{"compound": "ScGaAl2N4", "space_group": "P4mm", "system": "-3% uniaxial strain along [100], other dimensions held", "method": "GGA-PBE", "calculated band gap [eV]": 0.57}
{"compound": "fluorite-type cobalt disilicide", "space_group": "Fm-3m, No. 225", "system": "(001)-plane biaxial strain: -3%", "method": "r²SCAN", "density of states within about 0.2 eV of the Fermi level [states/eV per atom]": 0.323, "mean Fermi velocity [10⁵ m/s]": 7.699}
{"compound": "InScO3", "space_group": "R32, No. 155", "system": "(0001)-plane biaxial strain: -4.5%", "method": "r²SCAN", "calculated smallest direct gap [eV]": 3.984}
{"compound": "copper gallium oxide (CuGaO2)", "space_group": "Cmc21, No. 36", "system": "under uniaxial strain of +0.8% in the [001] direction", "method": "rev-vdW-DF2", "longest distance from Ga to its first shell of neighbours [Å]": 1.989, "mean transverse strain [%]": -0.219}
{"compound": "AlIn2ScO6", "space_group": "R3, No. 146", "system": "lattice fixed to that of ScGa2AlO6", "method": "GGA-PBE", "remark": "doubtful", "hole mass (harmonic mean over directions) [m_e]": 1.296}
{"compound": "LaNd", "space_group": "R-3m, No. 166", "system": "(0001)-plane biaxial strain: -0.75%", "method": "GGA-PBE", "volume [Å³ per atom]": 35.1}
{"compound": "BaPbSn2F8", "system": "sheet, +1.5% biaxial strain in its plane", "method": "HSE", "calculated smallest direct gap [eV]": 5.491}
{"compound": "TiSSe", "system": "sheet", "method": "GGA-PBEsol", "remark": "doubtful", "electron affinity [eV]": 5.81}
{"compound": "nickeline (nickel arsenide)", "space_group": "P63/mmc, No. 194", "method": "GGA-PBE", "density of states within about 0.2 eV of the Fermi level [states/eV per atom]": 0.600}
{"compound": "AuAgTe", "space_group": "Fddd, No. 70", "method": "PET-OMAD-S (machine-learned potential)", "remark": "without LO-TO splitting", "highest zone-center phonon frequency [cm⁻¹]": 197}
{"compound": "SnSTe", "space_group": "P-3m1, No. 164", "method": "r²SCAN+rVV10", "density of states within about 0.2 eV of the Fermi level [states/eV per atom]": 0.381}
{"compound": "chalcopyrite magnesium silicon nitride", "space_group": "I-42d, No. 122", "system": "+1% strain along [001], no Poisson relaxation", "method": "GGA-PBEsol", "calculated smallest direct gap [eV]": 3.600, "measured": "MgSiN2 (Pna21): smallest direct gap = 6.35 eV (film, optical transmittance)"}